First-principles data

| Formula | Space group | System | Method | Volume per atom [Å³/atom] | observed |
|---|---|---|---|---|---|
| beta-mercury(II) sulfide | F-43m | [001] axis strained uniaxially by +1% | optPBE-vdW | 27.5 | unstrained HgS (F-43m): volume 25.05 Å³/atom (diffraction) |
| Co5Al | Amm2 | - | EAM (force field) | 11.8 | - |
| CaPbCl4 (calcium lead chloride) | P4/mmm | - | DFT-LDA | 24.8 | - |
| Ta2VC3 (tantalum vanadium carbide) | P4/mmm | - | r2SCAN+SOC | 10.5 | - |